Computed values

Sc$_3$Cu$_2$In (No. 123) | r2SCAN meta-GGA | mean atomic volume 19 A^3/atom
WPtAg (No. 129) | DFT (PBEsol) (remark: without LO-TO splitting) | highest phonon wavenumber at q = 0 (without LO–TO splitting) 220 cm⁻¹
LaTiPt2Ge2 (P-3m1) | HSE06 hybrid DFT | formation energy per atom -1.1 eV/atom
InGa$_6$P$_7$ (No. 160), under 4 GPa pressure | HISS | calculated smallest direct gap 2.472 eV
NbOsP (No. 216) | HSE06 hybrid DFT (remark: without LO-TO splitting) | highest phonon wavenumber at q = 0 (without LO–TO splitting) 276 cm⁻¹
Ba4AuZn (P4/mmm), on the lattice of Ba4CuZn | DFT (PBEsol) | calculated band gap 0.0 eV
TiRhCuSi$_2$ (No. 119), cell parameters taken from ZrRhCuSi$_2$ | r2SCAN meta-GGA | electronic DOS in a window of about ±0.2 eV centered on the Fermi energy 0.568 states/eV per atom | orientationally averaged unscreened plasma frequency 3.463 eV | ω$_p$ (basal plane) 3.346 eV | ħω_p,c 3.684 eV | bulk resistivity × MFP, directional mean 14.65 10⁻¹⁶ Ω m² | ρλ figure of merit for basal-plane transport 15.69 10⁻¹⁶ Ω m²
Zr$_3$NbPd$_8$ (No. 12) | BEEF-vdW | electronic DOS in a window of about ±0.4 eV centered on the Fermi energy 0.559 states/eV per atom
BeCu$_2$SiS$_4$ (No. 121) | r2SCAN meta-GGA (remark: without LO-TO splitting) | highest phonon wavenumber at q = 0 (without LO–TO splitting) 569 cm⁻¹
MoPt$_2$Ni (No. 123) | HSE06 hybrid DFT | K$_0$ 261 GPa
FeCu$_2$Ga$_4$ (No. 139), biaxial ε$_∥$ = -3%, (100) plane | r2SCAN meta-GGA | mean atomic volume 13 A^3/atom
TaNi$_2$Ge$_3$ (No. 123) | DFT (PBEsol) | calculated band gap 0.0 eV
rock-salt HfN (Fm-3m) | r2SCAN meta-GGA | electronic DOS in a window of about ±0.2 eV centered on the Fermi energy 0.296 states/eV per atom | Fermi-surface average of v$_F$ 11.14 10⁵ m/s | orientationally averaged unscreened plasma frequency 9.321 eV | bulk resistivity × MFP, directional mean 6.600 10⁻¹⁶ Ω m² [expt.: HfN (Fm-3m): plasma energy = 8.01 eV (film, 295 K, Drude-Lorentz fit to published optical spectra)]
ordered Ba$_2$AuAs$_{0.5}$P$_{0.5}$ (No. 10) | HISS | calculated band gap 1.2 eV
Ti$_3$RePd$_2$ (No. 123) | DFT-LDA | mean atomic volume 15 A^3/atom
KSrP (No. 216) | r2SCAN meta-GGA | calculated band gap 1.7 eV